Calculated properties

formula; space group; case; theory; volume [Å³ per atom]; observed
KIr4O8; F-43m; -; PBEsol; 13.8; KIr4O8 (I4/m): volume 12.23 Å³/atom (110 K, diffraction)
LiNiSi; P4/nmm; -; r2SCAN; 14.5; -
dicalcium ferrite; C2/c; -; r2SCAN+U; 12.0; Ca2Fe2O5 (Pnma): volume 12.40 Å³/atom (diffraction)
MnCu2Be; Fm-3m; -; r2SCAN; 11.5; -
Ta4NiP; P4/mcc; -; r2SCAN+rVV10; 15.3; -
Ba3In2S5Cl2; Amm2; -; r2SCAN+rVV10; 28.3; -
HfIr3; P6_3/mmc; -; r2SCAN; 15.4; HfIr3 (Pm-3m): volume 15.13 Å³/atom (diffraction)
double perovskite barium indium tantalate; -; -; HSE06; 14.2; -
CaScPd6Ge; R-3m; non-spin-polarized; r2SCAN; 17.4; -
ZrSiC2; P3m1; -; r2SCAN; 12.1; -
CaFeGe; P4/nmm; -; r2SCAN; 20.1; -
Ba2MnFeO6; Cc; -; r2SCAN+U; 13.0; -